According to rVV10, a neutral gallium vacancy defect (Vac_Ga) in Ga₂Te₅ (space group C2/m) (calculated in a cell of 35 atoms) (remark: doubtful) has a calculated largest E_g near the Fermi energy of 0.351 eV. Experiment gives Ga2Te5 (I4/m) a smallest direct gap of 1.36 eV (film, optical absorption corrected for scattering). At the DFT (PBEsol) level, neutral hydrogen at an interstitial site (Hᵢ) in LaCr₄Se₈ (space group R3̄m) (calculated in a cell of 26 atoms) shows a mean density of states in a window of roughly ±0.4 eV centred on E_F of 0.317 states/eV per atom, a spin polarisation of the electronic states near the Fermi level of 85.34 %, a net μ_spin per cell of 23.01 μB and a largest on-site spin moment of 2.829 μB. According to HSE06 hybrid DFT, SnGe₃S₆SeTe (space group R3m) (remark: doubtful: the k-points may have missed a band edge, or a crossing of bands) has a calculated band-gap energy of 0.3 eV. At the mBEEF level, the (100) facet of NaBGeO₄ (space group I4̄) (12.1 Å thick film) shows an IP of 6.9 eV.